Within DFT (PBEsol), MgZnSSe (R3m) (under 0.5 GPa pressure) is found to have a static relative permittivity of 8.4.

Within DFT (PBEsol), La$_2$ScGe$_2$ (Immm) is found to have a bulk modulus of 67 GPa.

Within vdW-DF-cx, TaMo$_7$ (P4/mmm) is found to have a calculated E$_{gap}$ of 0.00 eV.

Within r2SCAN meta-GGA, MgCd$_6$Se$_6$Te (R3m) (remark: without LO-TO splitting) is found to have a highest phonon wavenumber at q = 0 (without LO–TO splitting) of 315 1/cm.

Within DFT (PBEsol), AgGa$_2$Ge (P4/mmm) is found to have an E$_{form}$ of 0.10 eV per atom.

In3Ga2P2Sb3 (C2) was studied in r2SCAN meta-GGA, where its length of lattice vector a equals 13.65 angstrom, its b equals 6.131 angstrom, its length of lattice vector c equals 9.607 angstrom, its mass density equals 5.295 g/cc, its nearest-neighbor distance averaged over all atoms equals 2.516 angstrom and its lattice angle β of the conventional cell equals 134.7 deg.

Sb$_2$Al$_3$As$_5$ (I-4m2) (under 3 GPa pressure) was studied in r2SCAN meta-GGA (remark: without LO-TO splitting), where its highest phonon wavenumber at q = 0 (without LO–TO splitting) equals 401 1/cm.

In$_5$Al$_3$As$_8$ (Cm) was studied in MACE-MPA-0 (machine-learned potential) (remark: without LO-TO splitting), where its highest phonon wavenumber at q = 0 (without LO–TO splitting) equals 334 1/cm.

ZrTi$_2$B$_6$ (R-3m) was studied in PET-OMat-S (machine-learned potential), where its mean atomic volume equals 9.2 A^3/atom.

Within DFT (PBEsol), MgSrZn$_2$O$_4$ (I-42m) is found to have a bulk modulus of 99 GPa.

Within r2SCAN+SOC, PtAgCuAl$_3$ (Pmm2) is found to have a mean atomic volume of 17.1 A^3/atom.

Within HSE06 hybrid DFT, Rb$_4$HCl$_3$ (Cmmm) (under 4 GPa pressure) is found to have a calculated min. direct gap of 5.428 eV.

Within MS2, Ba2AgCuSb2 (P-6m2) (on the lattice of Ba2AgCuAs2) is found to have a DOS within ~0.2 eV of E$_F$ of 0.165 states/eV per atom.

Within DFT (PBEsol), TiNb$_2$Rh$_3$ (P4/mmm) is found to have an E$_{form}$ of -0.55 eV per atom.

VNO$_2$F$_6$ (Cmmm) (under 2 GPa pressure) was studied in HSE06+D3(BJ), where its calculated min. direct gap equals 5.191 eV.

YSc6GaN8 (Cmmm) was studied in PET-MAD-S 1.6 (machine-learned potential), where its bulk modulus equals 189 GPa.

TiSi (titanium monosilicide) (P4/mmm) was studied in DFT (PBEsol) (remark: without LO-TO splitting), where its highest phonon wavenumber at q = 0 (without LO–TO splitting) equals 364 1/cm.

Within PET-OMat-S (machine-learned potential), Ag2InAlS2Se2 (C2) is found to have a mean atomic volume of 25.1 A^3/atom.

Within SCAN+rVV10, NbBS (R-3m) is found to have a calculated E$_{gap}$ of 0.00 eV.

SrAuZn$_2$Ga (Imm2) (lattice parameters set to SrCuZn$_2$Ga values) was studied in r2SCAN+SOC, where its DOS within ~0.2 eV of E$_F$ equals 0.432 states/eV per atom.

Within DFT (PBEsol), Cd$_2$HgZnSeS$_3$ (Pmm2) is found to have an E$_{form}$ of -0.54 eV per atom.

Experiment gives CaO (Fm-3m) a formation enthalpy of -635 kJ/mol (298 K, Kubaschewski thermochemical tables). CaO (Pm-3m) was studied in OFR2, where its E$_{form}$ equals -2.58 eV per atom.

Sc$_3$In$_3$HfSe$_8$ (R-3m) was studied in DFT (PBEsol), where its mean atomic volume equals 25.3 A^3/atom.

Within HSE06 hybrid DFT, BaSrAg$_2$Se$_3$ (Cm) is found to have an E$_{form}$ of -1.35 eV per atom.

FrGe$_2$F$_5$ (I4/mmm) was studied in r2SCAN meta-GGA, where its mass density equals 5.590 g/cc, its nearest-neighbor distance averaged over all atoms equals 2.303 angstrom, its length of lattice vector a equals 4.403 angstrom, its length of lattice vector c equals 14.20 angstrom and its average of the 5 shortest interatomic distances from the Ge site equals 2.207 angstrom.

Lu$_2$TeS (R-3m) was studied in SevenNet-l3i5 (machine-learned potential) (remark: without LO-TO splitting), where its highest phonon wavenumber at q = 0 (without LO–TO splitting) equals 283 1/cm.

SrCu$_2$Te$_2$ (P-3m1) was studied in DFT (PBEsol) (remark: doubtful), where its static relative permittivity equals 15.9.

BaSrCa$_2$P$_2$O (I4mm) (uniaxial strain ε = +0.5% along [001]) was studied in r2SCAN meta-GGA, where its mean atomic volume equals 24.8 A^3/atom.

Within DFT (PBEsol), CuAuSn (I4/mmm) (+4.5% uniaxial strain along [110], other dimensions held) (remark: without LO-TO splitting) is found to have a highest phonon wavenumber at q = 0 (without LO–TO splitting) of 172 1/cm.

AgAuAlAsS$_4$ (P1) was studied in DFT (PBEsol) (remark: doubtful), where its ⟨ε$_∞$⟩ equals 9.810 and its mean long-wavelength refractive index equals 3.132.

SrLi$_2$Al$_3$ (P6/mmm) was studied in SG4 (remark: without LO-TO splitting), where its highest phonon wavenumber at q = 0 (without LO–TO splitting) equals 451 1/cm.

Within r2SCAN meta-GGA, SnHfO3 (R3m) is found to have a direction-averaged lattice contribution to the thermal conductivity at room temperature of 6.406 W/m·K, a κ$_{ph}$(300 K) perpendicular to the c axis of 6.960 W/m·K, a lattice contribution to the c-axis thermal conductivity at room temperature of 5.298 W/m·K and a directionally averaged lattice thermal conductivity at room temperature without isotope scattering of 6.473 W/m·K.